B3LYP gives NaAl(CN2)2 (Pnnm, No. 58) a calculated smallest direct band-gap energy E_g,dir of 5.53 eV, a mass density of 2.43 g cm⁻³ and an energy above the lowest-energy combination of other phases of 55 meV per atom.

HSE06 predicts that spinel Mg2SiO4 has a calculated smallest direct band-gap energy E_g,dir of 6.99 eV. Experiment gives Mg2SiO4 (forsterite, Pnma) a band gap of 7.8 eV.

HSE06 predicts that La2InO2 (I4/mmm, No. 139) has a calculated smallest direct band-gap energy E_g,dir of 0.18 eV.

HSE06 gives Sr3NiO4 (I4/mmm) a calculated smallest direct band-gap energy E_g,dir of 4.38 eV and a bandgap calculated with spin–orbit coupling (SOC) of 4.08 eV.

HSE06 predicts that CaBiO3 (R3, No. 146) has a calculated smallest direct band-gap energy E_g,dir of 2.28 eV.

HSE06 gives Li4Mg12Al4SiAs12 (I23) a calculated smallest direct band-gap energy E_g,dir of 1.31 eV and a mass density of 3.43 g cm⁻³.

HSE06 predicts that LaAlF6 (R-3m, No. 166) has a calculated smallest direct band-gap energy E_g,dir of 8.75 eV.

HSE06 predicts that CuAsSe (Pnma, No. 62) has a calculated smallest direct band-gap energy E_g,dir of 0.24 eV, a mass density of 5.53 g cm⁻³ and an energy above the lowest-energy combination of other phases of -41 meV per atom. When CuAsSe (Pbcn) is measured, the density is 5.5 g/cm³ (single crystal, measured density).

HSE06 predicts that Ag2Zn2ThSiO4(AsO4)2 (I41/acd, No. 142) has a calculated smallest direct band-gap energy E_g,dir of 3.36 eV.

PBEsol predicts that Ge3SiO8 (Cmmm, No. 65) has a calculated smallest direct band-gap energy E_g,dir of 2.23 eV and a bandgap calculated with spin–orbit coupling (SOC) of 2.24 eV.

HSE06 predicts that PbHfCl6 (C2, No. 5) has a calculated smallest direct band-gap energy E_g,dir of 5.06 eV and a bandgap calculated with spin–orbit coupling (SOC) of 4.53 eV.

HSE06 gives Cs2Nb(O2)F5 (Fmm2, No. 42) a calculated smallest direct band-gap energy E_g,dir of 4.59 eV.

HSE06 gives Rb4Hf2(O2)F10 (Pnnm, No. 58) a calculated smallest direct band-gap energy E_g,dir of 6.26 eV.

HSE06 gives Co2O3 (Pbcn) a calculated smallest direct band-gap energy E_g,dir of 3.58 eV.

HSE06 gives ZnSnO2F2 (Pmma, No. 51) a calculated smallest direct band-gap energy E_g,dir of 3.63 eV.

HSE06 predicts that Se5S (C2, No. 5) has a calculated smallest direct band-gap energy E_g,dir of 2.33 eV.

HSE06 predicts that CeHfSbO6 (P312, No. 149) has a calculated smallest direct band-gap energy E_g,dir of 3.08 eV, a bandgap calculated with spin–orbit coupling (SOC) of 3.04 eV, a mass density of 6.98 g cm⁻³ and an energy above the lowest-energy combination of other phases of 26 meV per atom.

HSE06 predicts that Zn2BeTe3 (Imm2, No. 44) has a calculated smallest direct band-gap energy E_g,dir of 2.78 eV, a bandgap calculated with spin–orbit coupling (SOC) of 2.50 eV, a mass density of 5.44 g cm⁻³ and an energy above the lowest-energy combination of other phases of 15 meV per atom.

PBEsol predicts that Ba2Re2O9 (P4/nmm) has a calculated smallest direct band-gap energy E_g,dir of 2.36 eV and a bandgap calculated with spin–orbit coupling (SOC) of 2.33 eV.

HSE06 gives Zr2Ta2O9 (Cmmm, No. 65) a calculated smallest direct band-gap energy E_g,dir of 4.46 eV, a mass density of 6.30 g cm⁻³ and an energy above the lowest-energy combination of other phases of 10 meV per atom.

r2SCANh predicts that rutile HfO2 has a calculated smallest direct band-gap energy E_g,dir of 5.45 eV, a mass density of 9.31 g cm⁻³ and an energy above the lowest-energy combination of other phases of 41 meV per atom. In experiments on HfO2 (monoclinic, P21/c), the smallest direct gap is 5.61 eV (powder, 300 K, diffuse reflectance). In experiments on HfO2 (tetragonal, P42/nmc), the density is 10.01 g/cm³ (high-temperature phase).

r2SCAN+rVV10 predicts that PbBi2Se4 (R-3m, No. 166) has a calculated smallest direct band-gap energy E_g,dir of 0.70 eV. In experiments on PbBi2Se4 (R-3m), the band gap is 0.32 eV.

HSE06 predicts that Mg2TiO3 (R-3m, No. 166) has a calculated smallest direct band-gap energy E_g,dir of 1.15 eV.

r²SCAN predicts that GeAs (P4/m, No. 83) (spin polarization neglected) has a calculated smallest direct band-gap energy E_g,dir of 1.81 eV. As measured, GeAs (monoclinic layered, C2/m) has a band gap of 0.8 eV (single crystal, 77 K, scanning tunnelling spectroscopy).

HSE06 predicts that Ba3Bi2 (Pnma, No. 62) has a calculated smallest direct band-gap energy E_g,dir of 0.69 eV.

HSE06 gives LiGaO2 (I-42d, No. 122) a calculated smallest direct band-gap energy E_g,dir of 5.07 eV, a mass density of 4.19 g cm⁻³ and an energy above the lowest-energy combination of other phases of 18 meV per atom. As measured, LiGaO2 (Pna21) has a band gap of 5.2 eV. As measured, LiGaO2 (orthorhombic, class 2mm, Pna21) has a density of 4.19 g/cm³.

HSE06 predicts that CsDyZnTe3 (Cmcm) (remark: 4f levels left out) has a calculated smallest direct band-gap energy E_g,dir of 2.09 eV and a bandgap calculated with spin–orbit coupling (SOC) of 1.83 eV. Experiment gives it a band gap of 2.12 eV (orthorhombic, approximate).

HSE06 predicts that Cr2O4F (P4/n, No. 85) has a calculated smallest direct band-gap energy E_g,dir of 2.77 eV.

HSE06 gives LiGaAs (P-3m1, No. 164) a calculated smallest direct band-gap energy E_g,dir of 0.52 eV.

HSE06 gives Cr2S3 (R-3c, No. 167) a calculated smallest direct band-gap energy E_g,dir of 1.59 eV. Experiment gives Cr2S3 (R-3) a band gap of 0.98 eV (powder, UV-Vis absorption).

HSE06+D3 gives TeS2 (P-3m1, No. 164) a calculated smallest direct band-gap energy E_g,dir of 0.67 eV, a bandgap calculated with spin–orbit coupling (SOC) of 0.38 eV, a mass density of 4.64 g cm⁻³ and an energy above the lowest-energy combination of other phases of 132 meV per atom.

HSE06 gives cubic BAs a calculated smallest direct band-gap energy E_g,dir of 4.11 eV and a bandgap calculated with spin–orbit coupling (SOC) of 1.76 eV. As measured, it has a smallest direct gap of 4.12 eV (298 K, ellipsometry) and a band gap of 1.8 eV (approximate value).